Computed values

compound, symmetry, measured, theory, result
Ti3GeC2, "P63/mmc, No. 194", -, HSE06+D3, c33 410 GPa; c44 176 GPa; c66 160 GPa
phenacite (Be2SiO4), -, "band gap = 8.5 eV (single crystal, 300 K, estimate from VUV reflection and luminescence excitation spectra)", HSE06+D3, calculated minimum direct band gap 8.07 eV
Ti4Ni2O, Fd-3m, volume = 12.98 Å³/atom (diffraction), HSEsol, cell volume per atom 12 Å³ per atom
marcasite FeTe2, Pnnm, "a = 5.26 Å (ε, oP6, on the paper's own axes)", HSE06+D3, a-axis lattice constant 5.138 angstrom; b-axis lattice constant 6.149 angstrom; length of lattice vector c 3.813 angstrom
Pd2ZrSn, Fm-3m, -, HSEsol, cell volume per atom 17 Å³ per atom
Heusler Co2TiAl, Fm-3m, "formation enthalpy = -220 kJ/mol (powder, 298 K, high-temperature direct synthesis calorimetry)", LDA, formation energy -0.7 eV/atom
C, Fd-3m, "volume = 5.67 Å³/atom (303 K, diffraction)", r2SCAN-L, cell volume per atom 6 Å³ per atom
euclase (BeAlSiO4(OH)), -, -, BEEF-vdW, c33 299 GPa; c44 103 GPa; c66 76.0 GPa